formula & space group & case & method & remark & volume [Å³ per atom] & lab value \\
\hline
GaInSb$_{2}$ & P3m1, #156 & uniaxially strained by -3% along [1$\bar{1}$00] & PBE & - & 33 & - \\
HfN$_{6}$Ta$_{3}$Zr$_{2}$ & Pmm2, #25 & (010)-plane biaxial strain: +1% & PET-MAD-S 1.6 (machine-learned potential) & - & 12 & - \\
BaF$_{4}$Sr & P4/mmm, #123 & (100)-plane biaxial strain: -1% & PBE & - & 18 & - \\
rock-salt GaP & Fm$\bar{3}$m, #225 & - & PET-MAD-S 1.6 (machine-learned potential) & - & 17 & GaP (F-43m): volume 20.24 Å³/atom (diffraction) \\
B20 CoGe & - & - & LDA & - & 12 & - \\
Ba$_{2}$FeO$_{6}$Ta & P4/mmm, #123 & (001)-plane biaxial strain: -1.5% & PET-OMat-S (machine-learned potential) & not the ground state & 14 & - \\
CsNbSe$_{3}$ & Pm$\bar{3}$m, #221 & - & LDA & - & 26 & - \\
Al$_{3}$GaIn$_{2}$N$_{6}$ & Cm, #8 & - & PBEsol & - & 12 & - \\
LaNi$_{2}$Si$_{2}$ & I4/mmm, #139 & - & PBE & - & 17 & - \\
Re3B & Cmcm & -2.4% uniaxial strain along [100] & PBE & - & 12 & unstrained Re3B (Cmcm): volume 12.21 Å³/atom (diffraction) \\
InNb$_{6}$Pb & Pm$\bar{3}$, #200 & (001)-plane biaxial strain: -1.5% & PET-OMAD-S (machine-learned potential) & - & 18 & - \\
AuBiO$_{6}$Zr$_{2}$ & P4/mmm, #123 & pressure: 6 GPa & LDA & - & 13 & - \\